[DFT-PBEsol] Hg3Se2Te in P63mc: volume = 30.9 Å3/atom
[PET-OMat-S (machine-learned potential)] FeAl2O4 spinel, +1.5% biaxial strain in the (001) plane: volume = 10.1 Å3/atom [experiment: unstrained FeAl2O4 (Fd-3m): volume = 9.69 Å³/atom (diffraction)]
[DFT-PBEsol] BaMnO3 in R3m, +4.5% biaxial strain in the (0001) plane: volume = 13.4 Å3/atom [experiment: unstrained BaMnO3 (P63/mmc): volume = 13.54 Å³/atom (diffraction)]
[PET-OMat-S (machine-learned potential)] Ca2SbNbTe6 in P-3m1: volume = 36.2 Å3/atom
[SevenNet-l3i5 (machine-learned potential)] Pt6CoNiSi8 in Cm, +1% biaxial strain in the (001) plane: volume = 14.7 Å3/atom
[WC] TaNbC in P3m1: volume = 13.8 Å3/atom
[DFT-PBE] CuPSe2 in R3m: volume = 22.5 Å3/atom
[DFT-PBEsol] InSnTe2 in P4/mmm, -1% biaxial strain in the (001) plane: volume = 29.9 Å3/atom
[Stillinger-Weber (force field)] Cd2SSe in P3m1: volume = 26.2 Å3/atom
[DFT-PBE] Lu4InNbO10 in Cc: volume = 15.7 Å3/atom
[PET-OMat-S (machine-learned potential)] NaTaOH3 in P-1: volume = 11.7 Å3/atom
[MACE-MPA-0+D3(BJ) (machine-learned potential)] ZrI4 in P2/c, at 6 GPa: volume = 31.5 Å3/atom
[DFT-PBEsol] BiInGa2O6 in R3: volume = 12.2 Å3/atom
[DFT-r2SCAN] WGe2 in I4/mmm, at 4.5 GPa: volume = 14.7 Å3/atom
[DFT-PBE] HfSnS4 in Imma: volume = 24.2 Å3/atom
[EAM (force field)] PtCu3 in Pm-3m: volume = 11.8 Å3/atom